C1 Ga1 Li1 [P6_3/mmc, No. 194] by GW (G0W0 from LDA) => calculated minimum direct band gap 2.215 eV
Al1 As1 Ga1 Sb1 [Pmm2, No. 25], uniaxial [100] strain of +2% by PBE => calculated E_gap 0.18 eV
Ge1 N2 O1 Si1 [P2_1, No. 4], +1.2% isotropic strain within the (001) plane by PBEsol (remark: doubtful) => directionally averaged hole effective mass (harmonic mean) 5.898 m₀
Mn3Co3Pt2 [P4mm], +2% biaxial strain in the (001) plane, other dimensions held by MACE-MPA-0 (machine-learned potential) (remark: not the ground state) => E_strained − E_unstrained 9.230 meV/atom, average in-plane stress (tensile positive) 5.437 GPa
In1 N2 Sc1 [P4/mmm, No. 123], uniaxial [001] strain of +2% by PBEsol => cell length a 3.197 angstrom, unit cell dimension c 4.692 angstrom, theoretical density 6.502 g cm⁻³, average nearest-neighbour interatomic distance 2.261 angstrom, minimum distance from Sc to its nearest neighbors 2.261 angstrom, longest center-to-vertex distance in the Sc coordination polyhedron 2.346 angstrom
simple cubic tin by GFN1-xTB (tight binding) => atomic volume 24.4 Å³ per atom; vs observed: Sn (I41/amd): volume 27.06 Å³/atom (298 K, diffraction)
sodium oxide [Fm-3m, No. 225], +3% [001]/[110] shear strain by r2SCAN+D3(BJ) (remark: doubtful) => directionally averaged hole effective mass (harmonic mean) 1.821 m₀
Al2 La1 O6 Y1 [I-42m, No. 121], +2.4% isotropic strain within the (001) plane by PET-OMat-S (machine-learned potential) => atomic volume 11.1 Å³ per atom
SnGeO4 [P-421m] by HSE06@PBE => calculated minimum direct band gap 2.784 eV
Ga1 Li2 Ni3 [R-3m, No. 166], -1% isotropic strain within the (10-10) plane by PBEsol => calculated E_gap 0.00 eV
O2 Sn1 Sr1 [P4mm, No. 99] by PBE+D3(BJ) => ε(0) 25.1
Eu1 Mn2 Sb2 [P3m1, No. 156], P = 6 GPa by PBE (remark: doubtful: the average over energy may be far from the value at the Fermi level itself, and can even change the other way) => density of states within about 0.2 eV of the Fermi energy 0.875 states/eV per atom, degree of spin polarisation around E_F 48.15 %
Cr1 Mo2 N3 [R32, No. 155] by r2SCAN => density of states within about 0.4 eV of the Fermi energy 0.602 states/eV per atom
C6 Si5 Sn1 [P3m1, No. 156], +0.75% isotropic strain within the (0001) plane by PBE+D3 => m_e* 0.41 m₀
Cu2In2S3Se [C2], +1% uniaxial strain along [010] by PBEsol => atomic volume 21.6 Å³ per atom
Al1 Ga5 P3 Sb3 [R3, No. 146] by r2SCAN => density of states within about 0.4 eV of the Fermi energy 0.039 states/eV per atom
Cu1 O6 Sn5 [Cm, No. 8] by MACE-MPA-0 (machine-learned potential) => compression modulus 28 GPa
zinc metagermanate [C2/c, No. 15], uniaxial [001] strain of +3.6% by PBE (remark: doubtful) => directionally averaged hole effective mass (harmonic mean) 2.043 m₀
Ni5Li4Ga [P4/m] by r2SCAN => calculated E_gap 0.00 eV
Ni2 Pr1 Sb2 [I4/mmm, No. 139], P = 1.5 GPa by r2SCAN (remark: not the ground state; doubtful) => density of states within about 0.2 eV of the Fermi energy 1.329 states/eV per atom
SiO2 [P6422], +4.5% uniaxial strain along [1-100] by PBE0@PBE => calculated E_gap 8.16 eV; vs observed: unstrained SiO2 (phase not stated): band gap 9.0 eV (300 K)
Hf1 O8 Si2 Sn1 [Imm2, No. 44], with the lattice vectors of SnGeSi2O8 by HSE06@PBE => calculated E_gap 5.69 eV
Cd1 Mg1 O6 Sn2 [R3, No. 146], +1.5% biaxial strain parallel to (10-10), zero out-of-plane strain by PBEsol => m_e* 0.22 m₀
Pt1 Ru3 [Pm-3m, No. 221] by PBEsol => density of states within about 0.2 eV of the Fermi energy 0.995 states/eV per atom, ⟨v_F⟩ 6.100 10⁵ m/s
Cu1 Ga1 In1 O4 [R3m, No. 160] by PBEsol => atomic volume 11.5 Å³ per atom
Ga3 In1 P4 [Cm, No. 8], +3.6% isotropic strain within the (100) plane by GLLB-SC => directionally averaged hole effective mass (harmonic mean) 0.267 m₀
Ge2 N8 Si3 Sn1 [Pm, No. 6] by PET-MAD-S 1.6 (machine-learned potential) (remark: without LO-TO splitting) => highest-frequency Γ mode without LO–TO splitting 1044 cm-1
YLuO3 [P63/mmc] by MACE-MPA-0 (machine-learned potential) => atomic volume 14.8 Å³ per atom
Ge2 Si5 Sn1 [P3m1, No. 156] by GFN1-xTB (tight binding) => density of states within about 0.2 eV of the Fermi energy 0.102 states/eV per atom
Co1 Ni1 Ru2 Si8 [Cm, No. 8], uniaxially strained by -3% along [001], zero transverse strain by revTPSS => calculated E_gap 0.00 eV
Ge1 O6 Si2 [C222, No. 21] by LDA => m_e* 0.54 m₀
Cd2 O4 Sn1 Zn1 [P3m1, No. 156] by PW91 => density of states within about 0.2 eV of the Fermi energy 0.088 states/eV per atom